Computed values

KLaTi2O6 (space group Amm2) by GGA-PBEsol -> atomic volume 12 Å^3/atom
HfSSe (space group P3m1), -1.5% uniaxial strain along [0001] by LDA -> atomic volume 22 Å^3/atom
cubic CoSe (space group Fm3̄m, no. 225), at p = 3 GPa by GGA-PBE -> atomic volume 15 Å^3/atom; vs measured: CoSe (P63/mmc) at ambient pressure: volume 15.12 Å³/atom (diffraction)
rhombohedral Sn₂ZnCdO₆ (space group R3, no. 146), -1.6% isotropic strain within the (0001) plane by PET-OMAD-S (machine-learned potential) -> atomic volume 12 Å^3/atom
orthorhombic Nb₂AlLiO₆ (space group Pmm2, no. 25), at p = 4 GPa by GGA-PBEsol -> atomic volume 11 Å^3/atom
tetragonal Zn₆CdMgS₈ (space group P4̄2m, no. 111) by GGA-PBE -> atomic volume 21 Å^3/atom
tetragonal GaIn₂Sb₃ (space group I4̄m2, no. 119) by revPBE+D3 -> atomic volume 34 Å^3/atom
rhombohedral GaAg₃O₃ (space group R32, no. 155) by GGA-PBEsol -> atomic volume 14 Å^3/atom
monoclinic Ga₂CaC₂ (space group P2/m, no. 10) by GGA-PBE -> atomic volume 15 Å^3/atom
trigonal CrTiN₂ (space group P3̄m1, no. 164), +1% isotropic strain within the (0001) plane by PET-OMat-S (machine-learned potential) -> atomic volume 9 Å^3/atom
monoclinic Pb₆S₃SeTe₂ (space group P2/m, no. 10), +3% isotropic strain within the (001) plane by PET-OMat-S (machine-learned potential) -> atomic volume 31 Å^3/atom
rhombohedral Sn₂Pd₂TaSc (space group R3m, no. 160) by PET-OMat-S (machine-learned potential) -> atomic volume 21 Å^3/atom
tetragonal NbWCN (space group P4/mmm, no. 123) by GGA-PBE -> atomic volume 11 Å^3/atom
tetragonal ordered Ge₀.₁Si₀.₉ (space group I4̄m2, no. 119) by GGA-PBEsol -> atomic volume 20 Å^3/atom
spinel Ga₂ZnO₄ (space group Fd3̄m, no. 227), uniaxially strained by +2.4% along [111] by LDA -> atomic volume 10 Å^3/atom
monoclinic Al₃In₂BN₆ (space group Cm, no. 8) by GGA-PBE -> atomic volume 11 Å^3/atom
monoclinic NbMn₂YO₆ (space group P2₁/c, no. 14) by PBE+U -> atomic volume 12 Å^3/atom
L12 FeNi₃, +3% isotropic strain within the (001) plane by GGA-PBEsol -> atomic volume 11 Å^3/atom; vs measured: unstrained FeNi3 (Pm-3m): volume 11.14 Å³/atom (diffraction)
fcc Au by LAK -> atomic volume 19 Å^3/atom; vs measured: volume 16.88 Å³/atom (293 K, diffraction)
vacancy-ordered double perovskite Cs2PtBr6 (space group Fm-3m) by WC -> atomic volume 31 Å^3/atom
rhombohedral ordered AlAs₀.₅Sb₀.₅ (space group R3m, no. 160) by r²SCAN -> atomic volume 26 Å^3/atom
kesterite Cu2ZnSnSe4 (space group I-4) by RPBE+D3 -> atomic volume 23 Å^3/atom; vs measured: Cu2ZnSnSe4 (I-42m): volume 22.93 Å³/atom (diffraction)
hexagonal MgRbBO₃ (space group P6₃/mmc, no. 194) by GGA-PBEsol -> atomic volume 12 Å^3/atom
orthorhombic Sn₂HfPb₃O₉ (space group Cmmm, no. 65) by r²SCAN -> atomic volume 14 Å^3/atom